First-principles data

AlVSeS$_3$ in No. 12 | r²SCAN+rVV10 (remark: the magnetic order is undecided) | largest local moment: 1.28 μB | magnetization: 0.13 T | magnitude of the spin polarization at the Fermi level: 91 % | lowest energy among non-FM spin configurations, referenced to FM: 0.0 meV per magnetic atom
MnBe$_2$ in No. 227 | r2SCAN | largest local moment: 3.08 μB | magnetization: 0.00 T | magnitude of the spin polarization at the Fermi level: 0.00 % | lowest energy among non-FM spin configurations, referenced to FM: -200 meV per magnetic atom
CuV$_2$Se$_4$ in No. 227 | r2SCAN | largest local moment: 1.67 μB | magnetization: 0.26 T | magnitude of the spin polarization at the Fermi level: 81 % | lowest energy among non-FM spin configurations, referenced to FM: 25 meV per magnetic atom
Cu$_3$FeO$_3$ in No. 38 | r²SCAN+U | largest local moment: 3.82 μB | magnetization: 0.00 T | lowest energy among non-FM spin configurations, referenced to FM: -117 meV per magnetic atom
La$_2$GdO$_4$ in No. 164 | r2SCAN | largest local moment: 6.90 μB | magnetization: 0.00 T | lowest energy among non-FM spin configurations, referenced to FM: -33 meV per magnetic atom
TiV$_3$Ru$_8$SnGe$_3$ in No. 221 | r2SCAN | largest local moment: 1.07 μB | magnetization: 0.16 T | magnitude of the spin polarization at the Fermi level: 96 % | lowest energy among non-FM spin configurations, referenced to FM: 4 meV per magnetic atom
V$_3$Te$_2$ in No. 139 | r²SCAN+rVV10 | largest local moment: 1.40 μB | magnetization: 0.10 T | magnitude of the spin polarization at the Fermi level: 5 % | lowest energy among non-FM spin configurations, referenced to FM: -21 meV per magnetic atom
Fe$_2$Pd$_3$Zn in No. 65 | r2SCAN | largest local moment: 3.31 μB | magnetization: 0.00 T | magnitude of the spin polarization at the Fermi level: 0.00 % | lowest energy among non-FM spin configurations, referenced to FM: -20 meV per magnetic atom
Nb$_7$S$_9$ in No. 146 | r²SCAN+rVV10 (remark: the magnetic order is undecided) | largest local moment: 1.02 μB | magnetization: 0.00 T | magnitude of the spin polarization at the Fermi level: 0.00 % | lowest energy among non-FM spin configurations, referenced to FM: -1 meV per magnetic atom
Ti$_2$AuZnSb$_3$ in No. 5 | r²SCAN+rVV10 (remark: the magnetic order is undecided) | largest local moment: 0.45 μB | magnetization: 0.02 T | magnitude of the spin polarization at the Fermi level: 13 % | lowest energy among non-FM spin configurations, referenced to FM: 1 meV per magnetic atom
CsCoO$_2$ in No. 122 | HSE06 | largest local moment: 2.83 μB | magnetization: 0.00 T | lowest energy among non-FM spin configurations, referenced to FM: -265.3 meV per magnetic atom [experiment: CsCoO2 (Cmce): ordered moment 2.628 μB (for Co, 300 K, neutron powder diffraction)]
BiCuNi$_2$O$_6$ in No. 148 | r²SCAN+U+rVV10 | largest local moment: 1.63 μB | magnetization: 0.00 T | lowest energy among non-FM spin configurations, referenced to FM: -99 meV per magnetic atom
In$_2$MoO$_5$ in No. 62 | r²SCAN+U | largest local moment: 0.97 μB | magnetization: 0.00 T | lowest energy among non-FM spin configurations, referenced to FM: -78 meV per magnetic atom
CuCdO$_2$ in No. 12 | r²SCANh | largest local moment: 0.68 μB | magnetization: 0.00 T | lowest energy among non-FM spin configurations, referenced to FM: -13 meV per magnetic atom
CsVF$_3$ in No. 194 | r2SCAN | largest local moment: 2.16 μB | magnetization: 0.00 T | lowest energy among non-FM spin configurations, referenced to FM: -164 meV per magnetic atom
Mn$_5$As$_2$Te$_2$ in No. 115 | r²SCAN+rVV10 (remark: the magnetic order is undecided) | largest local moment: 4.24 μB | magnetization: 0.27 T | lowest energy among non-FM spin configurations, referenced to FM: -402 meV per magnetic atom